Simulation summary

crystal	space group	case	expt.	method	result
Ta<sub>2</sub>O<sub>13</sub>Se<sub>4</sub>	Pc, #7	-	-	r2SCANh	calculated smallest direct gap 3.91 eV; volumetric mass density 5.45 g/cm3; decomposition energy (negative if stable) 9 meV atom⁻¹
Mg<sub>6</sub>SiO<sub>8</sub>	Fm-3m, #225	-	-	PBEsol	cell volume per atom 10 Å3/atom
barium perchlorate	Fddd, #70	-	Ba(ClO4)2 (phase not stated): formation enthalpy = -806.8 kJ/mol (298.15 K)	r2SCAN	formation energy per atom -0.7 eV atom⁻¹
Al<sub>2</sub>Cu<sub>3</sub>Pd<sub>4</sub>	I4/mmm, #139	(105)-oriented surface	-	r2SCAN	workfunction 4.7 eV
Be<sub>2</sub>GeSiAs<sub>4</sub>	I-4, #82	(100)-oriented surface	-	r2SCAN	specific surface energy 1.1 J/m²
Li2SeO4	R-3	-	-	r2SCAN	volumetric mass density 2.99 g/cm3; decomposition energy (negative if stable) -110 meV atom⁻¹; E<sub>coh</sub> per atom 4.00 eV atom⁻¹
CeBa<sub>6</sub>O<sub>8</sub>	Fm-3m, #225	(111)-oriented surface	-	r2SCAN	specific surface energy 0.7 J/m²
Zn<sub>2</sub>Cd<sub>2</sub>TeSe<sub>3</sub>	C2, #5	-	-	r2SCAN+rVV10	total magnetic moment per atom 0.0 μ_B/atom
wurtsalt ZrZnN<sub>2</sub>	-	element: Zn	-	r2SCAN, harmonic	single-axis r.m.s. atomic displacement √⟨u²⟩ of Zn at T = 298 K (r2SCAN meta-GGA) 0.084 Å
γ-MoC	P-6m2	-	-	r2SCAN	cell volume per atom 10 Å3/atom
In<sub>3</sub>ZnSc<sub>4</sub>	P4/mmm, #123	-	-	r2SCAN	modulus of rigidity (G) 37 GPa; elastic modulus 96 GPa
spinel cobalt(II) chromite	-	-	band gap = 2.5 eV (single crystal, 10 K, optical conductivity onset from reflectivity), density = 5.14 g/cm³ (298 K)	r2SCANh	calculated smallest direct gap 3.16 eV; volumetric mass density 5.25 g/cm3; decomposition energy (negative if stable) -83 meV atom⁻¹